Crystal & Symmetry & experiment & Functional & Volume [Å^3/atom] \\
\hline
Al$_{2}$Ga$_{3}$Ag & #12 & - & DFT (r2SCAN) & 17.4 \\
Al$_{3}$PtCa$_{3}$Ge$_{2}$ & #189 & - & DFT (r2SCAN) & 20.2 \\
C14H18 & P21/c & volume 8.65 Å³/atom (diffraction) & r2SCAN+rVV10 & 8.0 \\
Sr2PdUO6 & C2/m & - & DFT (r2SCAN) & 15.2 \\
AlAuCuSc & #216 & - & DFT (r2SCAN) & 16.1 \\
Pt$_{3}$PdAg$_{2}$S$_{8}$ & #10 & - & DFT (r2SCAN) & 19.4 \\
IrPtBa$_{2}$O$_{6}$ & #12 & - & DFT (r2SCAN) & 14.8 \\
WNb$_{2}$O$_{6}$ & #136 & - & r2SCAN+U & 11.9 \\
WCaLiF$_{8}$ & #82 & - & r2SCAN+U & 12.1 \\
GaCr$_{4}$C$_{2}$P & #187 & - & DFT (r2SCAN) & 11.5 \\
KLiO & Pnma & - & DFT (r2SCAN) & 14.9 \\
Ni$_{2}$FeCr & #123 & - & DFT (r2SCAN) & 11.4 \\
BiTi$_{3}$N & #63 & - & DFT (r2SCAN) & 16.0 \\
WPuTlO$_{6}$ & #74 & - & r2SCAN+U & 17.0 \\
La$_{4}$CICl$_{4}$ & #12 & - & r2SCAN+rVV10 & 30.1 \\
GdY3Ni4 & Pm & - & DFT (r2SCAN) & 20.1 \\
MnCo$_{3}$Li$_{4}$O$_{8}$ & #2 & - & r2SCAN+U & 8.2 \\
InPd$_{6}$Mo & #123 & - & DFT (r2SCAN) & 15.4 \\
LaSrTe$_{2}$ & #166 & - & r2SCAN+rVV10 & 35.0 \\
PtRu$_{2}$N$_{10}$H$_{30}$Cl$_{10}$ & #12 & - & r2SCAN+rVV10 & 10.8 \\
AlCa$_{2}$O$_{4}$ & #139 & - & DFT (r2SCAN) & 11.5 \\
Sn$_{4}$AuCu$_{3}$La$_{2}$ & #115 & - & DFT (r2SCAN) & 22.2 \\
Zn$_{4}$Au$_{3}$La & #123 & - & DFT (r2SCAN) & 19.8 \\
TiRh3In2 & P4/mmm & - & DFT (r2SCAN) & 15.9 \\
Ag$_{2}$La$_{2}$GeSi & #156 & - & DFT (r2SCAN) & 23.9 \\
Pt$_{2}$RhFe & #139 & - & DFT (r2SCAN) & 14.4 \\
Zn$_{4}$Ni$_{2}$La$_{3}$ & #12 & - & DFT (r2SCAN) & 21.4 \\
Ni3RhPt4 & I4/mmm & - & DFT (r2SCAN) & 13.5 \\
UYNa$_{2}$Te$_{4}$ & #10 & - & r2SCAN+rVV10 & 32.0 \\
In$_{2}$Nb$_{3}$TaC$_{2}$ & #156 & - & DFT (r2SCAN) & 15.8 \\
K4GeO4 & P-1 & volume 18.37 Å³/atom (diffraction) & DFT (r2SCAN) & 18.3 \\
CdK$_{2}$SiO$_{4}$ & #29 & - & DFT (r2SCAN) & 15.7 \\